Q: What does r2SCAN+rVV10 give for Rb2V2OS2 (I4/mmm)?
A: The formation energy per atom is -1.5 eV/atom.

Task: estimate the r2SCAN+U result for rhombohedral Bi$_{2}$NiMnO$_{6}$ (No. 146).
Answer: magnetic moment 0.5 μB per atom
In experiments on Bi2NiMnO6 (monoclinic rock-salt ordered double perovskite, C2), the saturation moment per atom is 0.41 μB (ceramic, 5 K, SQUID magnetometry).

Task: estimate the an optimally tuned hybrid (PBE-based, with a spin-orbit correction) result for cubic Na$_{4}$Al$_{3}$Ge$_{3}$O$_{12}$Br (No. 218).
Answer: calculated band gap indirectness (E$_{dir}$ − E$_{g}$) from the optimally tuned hybrid 0.00 eV

Task: estimate the r²SCAN result for NaPd2GaO6 (Cmcm).
Answer: formation energy per atom -1.1 eV/atom

Q: What does r²SCAN give for hexagonal CsMgSb (No. 194)?
A: The magnetic moment is 0.0 μB per atom.

Task: estimate the r2SCANh result for hexagonal Ba$_{2}$CoRuO$_{6}$ (No. 186).
Answer: formation energy per atom -2.1 eV/atom

Task: estimate the r²SCAN result for monoclinic KMn$_{2}$FeS$_{4}$ (No. 13) (remark: the magnetic order is undecided).
Answer: magnetic moment 0.0 μB per atom

Q: What does GGA-PBE give for monoclinic Na$_{3}$Gd$_{3}$Mg$_{2}$S$_{8}$ (No. 12)?
A: The cell volume per atom is 22 Å3/atom.

Task: estimate the r²SCAN result for aurostibite (AuSb$_{2}$).
Answer: formation energy per atom -0.1 eV/atom
When it is measured, the formation enthalpy is -19.5 kJ/mol (298 K).

Task: estimate the r²SCAN result for rhombohedral K$_{2}$Ga$_{2}$Ti$_{3}$O$_{10}$ (No. 146).
Answer: calculated minimum direct band gap 3.39 eV

Q: What does r²SCAN give for KSr3GeCl3 (Pm-3m)?
A: The ion-clamped dielectric constant (r²SCAN) is 10.53.

Q: What does r²SCAN give for MnSn (P4/mmm)?
A: The theoretical density is 7.25 g/cm³, the E$_{coh}$ is 3.16 eV/atom and the total DOS at the Fermi energy is 0.52 per eV per atom.

Task: estimate the r²SCAN result for tetragonal ZrOs$_{2}$Si$_{2}$ (No. 139).
Answer: magnetic moment 0.0 μB per atom

Task: estimate the r2SCAN+rVV10 result for TlLaSe2 (R-3m).
Answer: theoretical density 6.57 g/cm³, energy relative to the most stable decomposition products -4 meV per atom and E$_{coh}$ 4.64 eV/atom

Q: What does r2SCAN+rVV10 give for rhombohedral CsMoI$_{4}$ (No. 160)?
A: The theoretical density is 4.85 g/cm³, the energy relative to the most stable decomposition products is 34 meV per atom and the E$_{coh}$ is 2.94 eV/atom.

Task: estimate the r2SCAN+rVV10 result for elpasolite Cs2NaScBr6 (Fm-3m).
Answer: formation energy per atom -2.0 eV/atom